Calculated properties

2H-MoTe2 in P63/mmc by GGA-PBEsol -> calculated E$_{g}$ (direct) 1.013 eV [observed: smallest direct gap 1.03 eV (room-temperature photoluminescence)]
Sn$_{2}$ZrPtS$_{8}$, freestanding sheet by GGA-PBE (remark: doubtful: it includes the strain energy of another functional's geometry) -> mixing enthalpy ΔH$_{mix}$ with respect to SnPtS$_{4}$ and SnZrS$_{4}$ in the same 2D structure 28.73 meV/atom
HfSiC$_{2}$ (11$\bar{2}$0) in R3m, No. 160, 6.6-Å-thick slab by GGA-PBE -> surface formation energy 1.50 J/m2
GaAl$_{2}$P$_{3}$ (010) in Imm2, No. 44, 17.4-Å-thick slab by HSE06@PBE -> calculated E$_{g}$ (direct) 2.428 eV
CdZnS2 in R3m by DFT-LDA -> calculated E$_{gap}$ 1.16 eV
HgZnSSe (11$\bar{2}$0) in R3m, No. 160, 8.3-Å-thick slab by GGA-PBE -> calculated E$_{g}$ (direct) 1.199 eV
CuPt-ordered AlGaAs$_{2}$ (11$\bar{2}$0) in R3m, No. 160, 8.0-Å-thick slab by GGA-PBE (remark: doubtful: it includes the strain energy of another functional's geometry) -> surface formation energy 0.63 J/m2
beta-Ge3N4 in P63/m, (0001) surface, 4.6 Å film by GGA-PBE -> E$_{vac}$ − E$_{VBM}$ 6.07 eV
As in Cmce, No. 64, freestanding sheet, 2 monolayers by DFT-LDA -> E$_{vac}$ − E$_{VBM}$ 4.66 eV
Fe, (110) thin film, thickness: approx. 10 Å by GGA-PBE -> net magnetic moment μ 2.37 μ_B/atom
SnSi$_{4}$Ge$_{5}$ in Cm, No. 8, neutral antisite silicon on the germanium sublattice (site 3 of 5), supercell size: 30 atoms, reference: pure elements by BLYP (remark: doubtful: it includes the strain energy of another functional's geometry) -> formation enthalpy -0.17 eV
Ga3PAsSb in P3m1, (11-20) surface, 6.0 Å film by DFT-LDA -> E$_{vac}$ − E$_{VBM}$ 5.18 eV